{"formula": "calcium phosphide (CaP4)", "sg": "P2_1/c, #14", "case": "(010) facet, 10.3 Å film", "xc": "DFT-HSE06", "calculated direct band gap [eV]": 1.594}
{"formula": "SnGe3", "sg": "Pmm2", "case": "(110) surface, 10.6 Å film, hydrogen-capped", "xc": "DFT-HSE06", "calculated direct band gap [eV]": 1.485}
{"formula": "yttrium nickel arsenide (Y2NiAs2)", "sg": "P6_3/mmc, #194", "case": "(11-20) facet, 6.1 Å film", "xc": "DFT-HSE06", "calculated direct band gap [eV]": 0.525}
{"formula": "mercury zinc sulfide (HgZn2S3)", "sg": "P3m1, #156", "case": "(11-20) facet, 9.7 Å film", "xc": "HISS", "calculated direct band gap [eV]": 2.894}
{"formula": "magnesium cadmium selenide (MgCd2Se3)", "sg": "P-3m1, #164", "case": "(10-10) facet, 6.8 Å film", "xc": "DFT-HSE06", "calculated direct band gap [eV]": 1.614}
{"formula": "tetragonal LaNbO4", "case": "(101) facet, 14.6 Å film", "xc": "DFT-r2SCAN", "calculated direct band gap [eV]": 4.678, "observed": "LaNbO4 (C2/c): optical gap = 4.35 eV (from a fit that allows for excitons, at an unstated temperature, by diffuse reflectance, on a powder)"}
{"formula": "UO2F2", "sg": "R-3m", "case": "sheet, 1 layer", "xc": "HISS", "calculated direct band gap [eV]": 6.527, "reciprocal of the direction-averaged inverse hole effective mass [mₑ]": 4.325}
{"formula": "lead tin sulfide (Pb2SnS3)", "case": "film with its surfaces parallel to the (100) planes, about 8 Å thick ({110} on the underlying cubic axes), with Cd for the outermost Pb", "xc": "HISS+SOC", "calculated direct band gap [eV]": 1.656}
{"formula": "barium gold bismuth selenide (BaAuBiSe3)", "sg": "P2_1/m, #11", "xc": "vdW-DF-cx", "calculated direct band gap [eV]": 0.748}
{"formula": "strontium gallium oxide (Sr3Ga2O6)", "sg": "I4/mmm, #139", "case": "(101) facet, 3.8 Å film", "xc": "DFT-HSE06", "calculated direct band gap [eV]": 3.578}
{"formula": "sodium cadmium titanium oxide (Na2CdTiO4)", "sg": "I-4, #82", "case": "(100) facet, 12.7 Å film", "xc": "DFT-HSE06", "calculated direct band gap [eV]": 3.853}
{"formula": "sodium lithium rhodium hydride (Na2LiRhH6)", "sg": "Fm-3m, #225", "case": "(110) facet, 5.1 Å film", "xc": "DFT (LDA)", "calculated direct band gap [eV]": 3.043}
{"formula": "sodium gallium silicide (NaGaSi)", "sg": "P6_3/mmc, #194", "case": "(11-20) facet, 8.2 Å film", "xc": "DFT-HSE06", "calculated direct band gap [eV]": 0.763}
{"formula": "CsThS2F", "sg": "P2_1/m, #11", "case": "(010) facet, 8.4 Å film", "xc": "HSE12", "calculated direct band gap [eV]": 3.771}
{"formula": "Cu2ZnSiS3Te", "sg": "Cm, #8", "case": "(010) facet, 7.5 Å film", "xc": "DFT-r2SCAN", "calculated direct band gap [eV]": 2.185}
{"formula": "silver aluminum selenide (AgAlSe2)", "sg": "P3m1, #156", "case": "(11-20) facet, 7.4 Å film", "xc": "PBEsol+D3", "calculated direct band gap [eV]": 2.034, "observed": "bulk AgAlSe2 (I-42d): band gap = 2.55 eV"}